| Formula | Symmetry | Functional | Cell volume per atom [Å³ per atom] | experiment |
|---|---|---|---|---|
| Ta4Fe4Si7 | I4/mmm | r2SCAN | 13 | - |
| NdAgTe2 | P-421m | r²SCANh | 32 | - |
| HgLa$_3$O | Imma, No. 74 | r²SCAN+rVV10 | 25 | - |
| OsSm$_6$O$_{12}$ | R$\bar{3}$, No. 148 | r2SCAN | 14 | - |
| K2NaTlO3 | P21/c | r2SCAN | 19 | - |
| Ruddlesden-Popper barium orthostannate | I4/mmm, No. 139 | r2SCAN | 16 | volume = 16.17 Å³/atom (diffraction) |
| Rb2B2Se7 | C2/c | r2SCAN | 29 | volume = 27.76 Å³/atom (diffraction) |
| LuRh | Pm-3m | r2SCAN | 19 | volume = 18.53 Å³/atom (diffraction) |
| Zr3GaC4 | Pm-3m | r2SCAN | 13 | - |
| gold(I) sulfide | Pn$\bar{3}$m, No. 224 | r2SCAN | 25 | volume = 21.09 Å³/atom (diffraction) |
| PNF$_2$ | Cmc2$_1$, No. 36 | rev-vdW-DF2 | 14 | volume = 14.20 Å³/atom (diffraction) |
| Tl2SnAs2S6 | P-3 | r²SCAN+rVV10 | 25 | volume = 25.17 Å³/atom (diffraction) |
| CaAu6Si2 | R-3m | r2SCAN | 20 | - |
| GdI$_2$Br | C2/m, No. 12 | r2SCAN | 45 | - |
| Sc$_2$Sr | I4/mmm, No. 139 | r2SCAN | 33 | - |
| Ta3Nb7 | C2/m | r2SCAN | 18 | - |